DFT results

Task: estimate the r2SCAN result for CuHg2AlS4 [I-4].
Answer: dE_g/dP 49.9 meV/GPa, theoretical V(dE_g/dV) -3.55 eV, theoretical direct-gap volume deformation potential aV -3.55 eV and bulk modulus under hydrostatic loading 71.2 GPa

Task: estimate the r²SCAN+U result for TaFeCaO₅ [#15].
Answer: dE_g/dP 12.2 meV/GPa, theoretical V(dE_g/dV) -1.06 eV, slope of ln(magnetic moment) vs. ln(volume) 0.02 and bulk modulus under hydrostatic loading 86.7 GPa

Q: What does r²SCAN+U give for NiSc2TiO6 [R3]?
A: The dE_g/dP is -2.5 meV/GPa, the theoretical V(dE_g/dV) is 0.47 eV, the theoretical direct-gap volume deformation potential aV is 0.68 eV, the slope of ln(magnetic moment) vs. ln(volume) is 0.04 and the bulk modulus under hydrostatic loading is 186 GPa.

Task: estimate the r2SCAN result for TaRhBaO₆ [#149].
Answer: dE_g/dP -4.8 meV/GPa, theoretical V(dE_g/dV) 0.42 eV, theoretical direct-gap volume deformation potential aV 0.42 eV, slope of ln(magnetic moment) vs. ln(volume) 0.16 and bulk modulus under hydrostatic loading 88.8 GPa

Q: What does r2SCAN give for IrBa₃NaO₆ [#167]?
A: The dE_g/dP is -7.0 meV/GPa, the theoretical V(dE_g/dV) is 0.65 eV, the theoretical direct-gap volume deformation potential aV is 0.75 eV, the slope of ln(magnetic moment) vs. ln(volume) is 0.12 and the bulk modulus under hydrostatic loading is 93.3 GPa.

Q: What does r²SCAN+U give for HfGeVO6 [P42nm]?
A: The dE_g/dP is 1.5 meV/GPa, the theoretical V(dE_g/dV) is -0.36 eV, the theoretical direct-gap volume deformation potential aV is -0.35 eV, the slope of ln(magnetic moment) vs. ln(volume) is 0.55 and the bulk modulus under hydrostatic loading is 244 GPa.

Q: What does r²SCAN+rVV10 give for C₁₄H₂₀MnN₂O₁₀ [#2]?
A: The dE_g/dP is -73.1 meV/GPa, the theoretical V(dE_g/dV) is 1.22 eV, the theoretical direct-gap volume deformation potential aV is 2.34 eV, the slope of ln(magnetic moment) vs. ln(volume) is 0.00 and the bulk modulus under hydrostatic loading is 16.7 GPa.

Task: estimate the r²SCAN+rVV10 result for SnSr₂GeTe₄ [#10].
Answer: dE_g/dP -10.5 meV/GPa, theoretical V(dE_g/dV) 0.44 eV, theoretical direct-gap volume deformation potential aV 0.44 eV and bulk modulus under hydrostatic loading 41.9 GPa

Task: estimate the r2SCAN result for Sr(N₃)₂ (strontium azide) [#70].
Answer: dE_g/dP 8.9 meV/GPa, theoretical V(dE_g/dV) -0.35 eV, theoretical direct-gap volume deformation potential aV -1.39 eV and bulk modulus under hydrostatic loading 39.0 GPa
In experiments on Sr(N3)2 (Fddd), the bulk modulus is 49.1 GPa.

Task: estimate the r²SCAN+rVV10 result for SnAs₂Te₄ [#166].
Answer: dE_g/dP -146 meV/GPa, theoretical V(dE_g/dV) 4.76 eV, theoretical direct-gap volume deformation potential aV 4.42 eV and bulk modulus under hydrostatic loading 32.5 GPa

Q: What does r2SCAN give for Al₂CuLa₃O₉ [#164]?
A: The dE_g/dP is 7.6 meV/GPa, the theoretical V(dE_g/dV) is -1.55 eV, the theoretical direct-gap volume deformation potential aV is -1.57 eV, the slope of ln(magnetic moment) vs. ln(volume) is -0.03 and the bulk modulus under hydrostatic loading is 203 GPa.

Task: estimate the r²SCAN+rVV10 result for Au₂SrSiTe₄ [#23].
Answer: dE_g/dP -293 meV/GPa, theoretical V(dE_g/dV) 7.62 eV, theoretical direct-gap volume deformation potential aV 7.62 eV and bulk modulus under hydrostatic loading 26.0 GPa

Q: What does r2SCAN give for monoclinic ScSr₂SbO₆?
A: The dE_g/dP is 52.6 meV/GPa, the theoretical V(dE_g/dV) is -8.37 eV, the theoretical direct-gap volume deformation potential aV is -8.50 eV and the bulk modulus under hydrostatic loading is 159 GPa.

Q: What does r²SCAN+rVV10 give for NiCeRbS₃ [#63]?
A: The dE_g/dP is -18.5 meV/GPa, the theoretical V(dE_g/dV) is 0.59 eV, the theoretical direct-gap volume deformation potential aV is 0.61 eV, the slope of ln(magnetic moment) vs. ln(volume) is 0.89 and the bulk modulus under hydrostatic loading is 31.8 GPa.

Task: estimate the r²SCAN+rVV10 result for Zr2Te4O11Cl2 [P-1].
Answer: dE_g/dP -24.6 meV/GPa, theoretical V(dE_g/dV) 0.77 eV, theoretical direct-gap volume deformation potential aV 1.13 eV and bulk modulus under hydrostatic loading 31.3 GPa

Task: estimate the r²SCAN+U result for La2MgMoO6 [P-1].
Answer: dE_g/dP -2.1 meV/GPa, theoretical V(dE_g/dV) 0.32 eV, theoretical direct-gap volume deformation potential aV 0.17 eV, slope of ln(magnetic moment) vs. ln(volume) 0.23 and bulk modulus under hydrostatic loading 149 GPa

Q: What does r2SCAN give for MgZrPt2Sb2 [I-42d]?
A: The dE_g/dP is 55.4 meV/GPa, the theoretical V(dE_g/dV) is -6.76 eV, the theoretical direct-gap volume deformation potential aV is -6.76 eV and the bulk modulus under hydrostatic loading is 122 GPa.

Task: estimate the r²SCAN+rVV10 result for BiTaF8 [P21/m].
Answer: dE_g/dP -71.5 meV/GPa, theoretical V(dE_g/dV) 2.22 eV, theoretical direct-gap volume deformation potential aV 1.91 eV and bulk modulus under hydrostatic loading 31.1 GPa

Task: estimate the r2SCAN result for α-magnesium pyrophosphate.
Answer: dE_g/dP 53.5 meV/GPa, theoretical V(dE_g/dV) -6.23 eV, theoretical direct-gap volume deformation potential aV -6.02 eV and bulk modulus under hydrostatic loading 116 GPa

Q: What does r²SCAN+rVV10 give for InLa₃Se₆ [#36]?
A: The dE_g/dP is -25.2 meV/GPa, the theoretical V(dE_g/dV) is 1.30 eV, the theoretical direct-gap volume deformation potential aV is 1.49 eV and the bulk modulus under hydrostatic loading is 51.5 GPa.

Task: estimate the r²SCAN+U result for Co₇Ba₆F₂₆ [#8].
Answer: dE_g/dP -28.7 meV/GPa, theoretical V(dE_g/dV) 2.04 eV, theoretical direct-gap volume deformation potential aV 3.06 eV, slope of ln(magnetic moment) vs. ln(volume) 0.02 and bulk modulus under hydrostatic loading 71.0 GPa

Task: estimate the r2SCAN result for VIn₃O₇ [#63].
Answer: dE_g/dP 0.4 meV/GPa, theoretical V(dE_g/dV) -0.06 eV, theoretical direct-gap volume deformation potential aV 0.03 eV and bulk modulus under hydrostatic loading 157 GPa

Q: What does r2SCAN give for OsSr₂O₅ [#62]?
A: The dE_g/dP is -10.6 meV/GPa, the theoretical V(dE_g/dV) is 1.04 eV, the theoretical direct-gap volume deformation potential aV is 1.49 eV, the slope of ln(magnetic moment) vs. ln(volume) is 0.34 and the bulk modulus under hydrostatic loading is 98.4 GPa.

Q: What does r2SCAN give for CuGe₂P₃ [#9]?
A: The dE_g/dP is 21.7 meV/GPa, the theoretical V(dE_g/dV) is -1.96 eV, the theoretical direct-gap volume deformation potential aV is -4.67 eV and the bulk modulus under hydrostatic loading is 90.3 GPa.
Measurements on CuGe2P3 (E1, F-43m) find a bulk modulus of 86.7 GPa.